First-principles data

BaBiO3 in P-1; MACE-MPA-0 (machine-learned potential); heat of formation: -2.0 eV/atom
Cs2ZnSi in Cmcm; DFT-PBEsol; directional harmonic mean hole mass ⟨1/mh*⟩⁻¹: 0.462 m0; Voigt–Reuss–Hill shear modulus: 4.34 GPa; polycrystalline Young's modulus (Hill): 11.87 GPa; Voigt-Reuss-Hill Poisson ratio ν_VRH: 0.367; longitudinal sound speed in the polycrystalline material: 2.234 km/s
Cs2PdF3I in Amm2; DD-r2SCANH; theoretical minimum direct energy gap: 4.139 eV
Mn2AlAu in P4/mmm; PET-OMat-S (machine-learned potential); V/N: 15 Å³ per atom
IrCo6Ni5 in Cmmm, +1.5% uniaxial strain along [001]; DFT-PBEsol; V/N: 11 Å³ per atom
Nb7Ni in Im-3m; DFT-PBEsol; Voigt-Reuss-Hill Poisson ratio ν_VRH: 0.347; longitudinal sound speed in the polycrystalline material: 5.534 km/s; S-wave velocity of the polycrystalline material: 2.677 km/s; Debye temperature from elastic wave velocities: 351.1 K
CsKInBi in R3m, at 1 GPa; DFT (r2SCAN); electron effective mass: 0.41 m0
ordered Mg0.5Zn0.5S in Pmc2_1, uniaxial strain ∥ [010]: -2.4%; PET-OMAD-S+D3(BJ) (machine-learned potential); V/N: 20 Å³ per atom
Nb2SiC in P6_3/mmc, -1% (0001) biaxial strain; DFT (r2SCAN); average DOS within approximately ±0.2 eV of the Fermi level: 0.330 states/eV per atom; strain energy per atom: 2.498 meV per atom; avg. in-plane stress (+ = tension): -2.948 GPa
B11 TiAu in P4/nmm, -1.5% (110) biaxial strain; TM; V/N: 16 Å³ per atom [observed: unstrained TiAu (Pm-3m): volume 17.23 Å³/atom (diffraction)]
LaYSbP in R3m; DFT-PBEsol (remark: without LO-TO splitting); maximum zone-center phonon frequency (no LO-TO splitting): 238 cm^-1
Sc4CoCu3 in Pmm2; MACE-MPA-0 (machine-learned potential); incompressibility: 76 GPa